Calculated properties

PBEsol gives ordered Sn0.5Ge0.5 (F-43m) a volume of 29 A^3/atom.
PBE gives ordered NbAs0.25P0.75 (C2) a lattice parameter along the a axis of 4.776 Å, a unit-cell edge length b of 11.50 Å, a c of 4.776 Å, a calculated density of 6.830 g cm⁻³, an average distance from each atom to its closest neighbor of 2.548 Å and a lattice angle β of the conventional cell of 90.45 °.
LAK predicts that Pb3HfTi2O9 (P4mm) has a conduction-band effective mass of 0.88 m_0.
PBE predicts that SrPbHf2O6 (Amm2) has a computed lowest direct band-gap energy E_dir of 3.568 eV.
PBE gives Sr2NiCoO6 (P4/mmm) (under biaxial strain of -3.6% in the (100) plane) a volume of 11 A^3/atom.
PBE predicts that ZnCO3 (R-3c) (lattice parameters set to CdCO3 values) (remark: doubtful) has an orientationally averaged effective hole mass (harmonic average) of 2.350 m_0.
PBE+D3 predicts that InN (under biaxial strain of +0.5% in the (0001) plane) has a lowest optical phonon frequency at Γ (imaginary shown as negative) of 82.90 cm⁻¹.
PBE gives CuO (P42/mmc) (remark: without LO-TO splitting) an ω_max(Γ) of 517 cm⁻¹. Experiment gives CuO (monoclinic tenorite, C2/c) a highest zone-centre phonon of 633.5 cm⁻¹ (powder, in situ Raman).